Simulation summary

With hybrid DFT (HSE06), we obtain for γ-lithium metaborate a computed min. direct gap of 9.29 eV. Measurements on LiBO2 (P21/c) find an optical gap of 7.56 eV (vacuum-UV transmission cutoff).